Simulation summary

Within OFR2, β-cristobalite SiO$_{2}$ in I-42d, tetragonal (+4.5% (100) biaxial strain) is found to have an elastic strain energy of 17.82 meV atom⁻¹ and a mean biaxial stress (tension positive) of 4.364 GPa. scrutinyite (PbO$_{2}$) (uniaxial [100] strain of +0.5%) was studied in DFT (LDA), where its elastic strain energy equals 0.058 meV atom⁻¹ and its σ$_{uniaxial}$ (tensile > 0) equals 0.468 GPa. Within DFT-PBEsol, Cs$_{3}$KAu$_{2}$AsP in Pm, monoclinic (+2% (001) biaxial strain) (remark: without LO-TO splitting) is found to have a highest-frequency Γ mode without LO–TO splitting of 293 1/cm. Within DFT-PBEsol, KLuSe$_{2}$ in P-3m1, trigonal is found to have a static relative permittivity of 12.8. Sr$_{2}$TeI$_{2}$ in P-3m1, trigonal was studied in DD-PBE0, where its calculated minimum direct energy gap equals 4.839 eV. MgY$_{2}$Ag in P4/mmm, tetragonal was studied in DFT-PBEsol, where its (ρλ)_avg over directions equals 18.15 10⁻¹⁶ Ω m², its in-plane ρλ product equals 16.70 10⁻¹⁶ Ω m², its ρλ product along [001] equals 21.98 10⁻¹⁶ Ω m², its Poisson's ratio (Hill) equals 0.280, its longitudinal acoustic velocity (polycrystalline average) equals 4.193 km s⁻¹ and its transverse elastic wave velocity in the polycrystal equals 2.317 km s⁻¹. Within DFT-PBEsol, Mg$_{2}$IrCuN$_{2}$ in Pmmm, orthorhombic is found to have an enthalpy of formation of -0.17 eV per atom. Within HISS, Zr$_{3}$Ti$_{3}$Zn$_{2}$Si in P-62m, hexagonal is found to have a volume of 18.1 A^3/atom. Within rVV10, SiP in C2/m, monoclinic (uniaxial [010] strain of +1.5%) (remark: without LO-TO splitting) is found to have a highest-frequency Γ mode without LO–TO splitting of 522 1/cm. Measurements on unstrained SiP (Cmc21) find a highest zone-centre phonon of 554 cm⁻¹ (polarised Raman). Ni$_{3}$In in Pm-3m, cubic (uniaxially strained by +2.4% along [001], zero transverse strain) was studied in MACE-MPA-0 (machine-learned potential) (remark: without LO-TO splitting), where its highest-frequency Γ mode without LO–TO splitting equals 219 1/cm. LaPd$_{4}$Zn in Cmmm, orthorhombic was studied in DFT-HSE06, where its Debye characteristic temperature from elastic data equals 264.9 K. Within DFT-PBEsol, HgAt in F-43m, cubic (lattice fixed to that of AgAt) (remark: without LO-TO splitting) is found to have a highest-frequency Γ mode without LO–TO splitting of 110 1/cm. TiSi2C3 in I-4m2 (+0.75% uniaxial strain along [001]) was studied in DFT-HSE06, where its calculated minimum direct energy gap equals 1.699 eV. InGa3P2As2 in P-4m2 was studied in HSE12, where its calculated minimum direct energy gap equals 1.789 eV. BaCaSn2O6 in Imm2 was studied in r2SCAN+D3(BJ), where its calculated electronic band gap equals 2.49 eV. Zn$_{4}$Si in I4/m, tetragonal was studied in DFT-PBEsol, where its ρλ product along [001] equals 6.758 10⁻¹⁶ Ω m². SnSi$_{2}$Ge$_{4}$C in Pm, monoclinic was studied in r2SCAN+SOC, where its volume equals 20.2 A^3/atom. Within DFT-r2SCAN, Ba$_{2}$InO$_{3}$Br in P4/nmm, tetragonal (remark: without LO-TO splitting) is found to have a highest-frequency Γ mode without LO–TO splitting of 577 1/cm. KGaSe$_{2}$ in I4/mcm, tetragonal was studied in DFT-PBEsol, where its frequency of the lowest Γ-point optical mode (negative values denote imaginary frequencies) equals 80.07 1/cm, its mean clamped-ion dielectric constant equals 5.880, its long-wavelength index of refraction (isotropic average) equals 2.425 and its optical birefringence (extraordinary minus ordinary) equals 0.368. Ba2Hg3Ga in Pmm2 was studied in optB88-vdW (remark: doubtful), where its density of states within about 0.2 eV of the Fermi energy equals 0.573 states/eV per atom. TlCu$_{3}$S$_{2}$ in P-3m1, trigonal was studied in DFT-HSE06, where its calculated minimum direct energy gap equals 1.818 eV. Within PET-OMat-S (machine-learned potential), Ba$_{3}$BSbO$_{3}$ in P6$_{3}$/mmc, hexagonal is found to have a frequency of the lowest Γ-point optical mode (negative values denote imaginary frequencies) of 41.57 1/cm, an orientation-averaged phonon thermal conductivity at 300 K of 1.016 W/m-K, a phonon thermal conductivity κ$_{ph}$ in the plane normal to c at 300 K of 1.055 W/m-K, a c-axis phonon thermal conductivity κ$_{ph}$ at T = 300 K of 0.938 W/m-K and a direction-averaged lattice contribution to the thermal conductivity at 300 K with every element isotopically pure of 1.023 W/m-K. Within DFT-PBEsol, the Ta-Mn-V-Pt compound Ta2MnVPt4 in Cmmm is found to have a volume of 14.8 A^3/atom. MnAlSi in I4mm was studied in DFT (LDA) (remark: doubtful), where its directionally averaged hole effective mass (harmonic mean) equals 1.034 m₀.